| formula | symmetry | case | theory | remark | result | experiment |
|---|---|---|---|---|---|---|
| MgY<sub>2</sub>S<sub>4</sub> | #141 | Pb<sub>Y</sub> defect, 1 in every 8 substituted | PBE | doubtful: it includes the strain energy of another functional's geometry | substitution energy 5.15 eV | - |
| ordered InAl<sub>0.5</sub>Ga<sub>0.5</sub>O<sub>3</sub> | #8 | - | PBE+D3(BJ) | doubtful: it includes the strain energy of another functional's geometry | energy of formation -1.90 eV/atom | - |
| B2 LaMg | Pm-3m | - | PET-MAD-S 1.6 (machine-learned potential) | - | volume 31.6 Å³/atom | volume 31.17 Å³/atom (diffraction) |
| ordered NaAgTe<sub>0.5</sub>Se<sub>0.5</sub> | #99 | - | r²SCAN | - | volume 23.7 Å³/atom | - |
| ordered Sn<sub>0.5</sub>Si<sub>0.5</sub>O<sub>2</sub> | - | (010) thin film, thickness ≈ 10 Å, indexed as {110} in the underlying tetragonal cell, S substituted for the outermost O | HSEsol | doubtful: this k-mesh is coarse for a metal | work function 5.89 eV | - |
| ordered In<sub>0.5</sub>Al<sub>0.5</sub>As<sub>0.5</sub>P<sub>0.5</sub> | #156 | P<sub>i</sub><sup>0</sup> defect, 36 atoms/cell | r²SCAN | - | calculated widest gap near the Fermi level 0.566 eV; calculated gap between filled and empty levels 0.215 eV | - |
| gallium monophosphide (GaP) | - | H<sub>i</sub><sup>0</sup> defect, supercell of 32 atoms, under gallium-rich conditions | AM05 | doubtful: it includes the strain energy of another functional's geometry | defect formation energy 2.04 eV | - |
| BiSb<sub>3</sub>Te<sub>6</sub> | - | I<sub>Te</sub> defect (site 2 of 6) in a sheet, 1 in every 12 substituted | RPBE | doubtful | work function 3.95 eV | - |
| Fe<sub>3</sub>Sn | #225 | V<sub>Fe</sub><sup>0</sup> defect (next to 4 Fe and 4 Sn), 32 atoms/cell | PBEsol | - | density of states within about 0.4 eV of the Fermi level 0.888 states/eV per atom; spin polarisation near the Fermi level -38.28 %; net spin moment of the cell 48.33 μB; largest spin moment on one atom 2.580 μB | - |
| ordered PbSn<sub>0.5</sub>Si<sub>0.5</sub>Cl<sub>6</sub> | #5 | - | PBE+D3(BJ) | doubtful | mean electron mass 1.61 m_e | - |
| CaZnF<sub>4</sub> | #65 | Al<sub>Ca</sub> defect, 1 in every 4 substituted | LDA | doubtful | net spin moment of the cell 0.000 μB; largest spin moment on one atom 0.000 μB | - |
| WCo | #187 | (11-20) surface, film thickness 6.7 Å | RPBE | - | density of states within about 0.2 eV of the Fermi level 1.401 states/eV per atom; spin polarisation near the Fermi level -18.57 %; largest spin moment on one atom 0.975 μB | - |
| 2H-gallium monosulfide | - | free-standing 2D crystal, number of layers: 2 | r²SCAN+D3(BJ) | - | mean electron mass 0.51 m_e | - |
| MgAg<sub>3</sub> | #139 | (100) surface, film thickness 8.1 Å | PBE | doubtful: it includes the strain energy of another functional's geometry | surface energy 0.87 J/m2 | - |
| Hf2Zr2C3N | R-3m | B substituting for C (next to 3 Hf and 3 Zr), 1 in 12 | PBEsol | - | density of states within about 0.4 eV of the Fermi level 0.161 states/eV per atom | - |
| AuBi2 | Fm-3m | (111) surface, 8.2 Å film | PBE | - | mean distance to the nearest neighbour 3.037 Å; distance between the film's outermost nuclei 5.989 Å; shortest distance between two atoms 3.027 Å | - |
| MgTaNbO6 | P-421m | (100) surface, 9.5 Å film | r²SCAN | - | electron affinity 4.99 eV | - |
| VPtNi | #44 | (010) surface, film thickness 3.7 Å | PBEsol | - | work function 4.75 eV | - |
| PdNiSi<sub>2</sub> | #4 | (001) surface, film thickness 9.3 Å | PBEsol | - | work function 4.66 eV | - |
| CoNiB<sub>2</sub> | #12 | - | PBEsol | - | volume 7.7 Å³/atom | - |
| TiNbGe<sub>4</sub> | #22 | (110) surface, film thickness 6.6 Å | PBE | - | density of states within about 0.2 eV of the Fermi level 0.571 states/eV per atom | - |
| ordered CdTe<sub>0.5</sub>Se<sub>0.5</sub> | #115 | - | PBE0@PBE | - | calculated band gap 1.83 eV | - |
| LaSb<sub>2</sub>FeO<sub>6</sub> | #146 | Sn<sub>Sb</sub> defect (site 1 of 2), 1 in every 6 substituted | PBEsol | - | net spin moment of the cell 14 μB; largest spin moment on one atom 3.883 μB | - |
| tantalum(III) nitride (TaN) | #164 | O<sub>N</sub> defect, -1.5% biaxial strain in the (0001) plane, 1/18 doping | PBEsol | - | lattice constant a 2.849 Å; lattice constant c 5.917 Å; mean distance from the doped site to its 6 nearest neighbours 2.244 Å; change in volume per atom 0.318 % | - |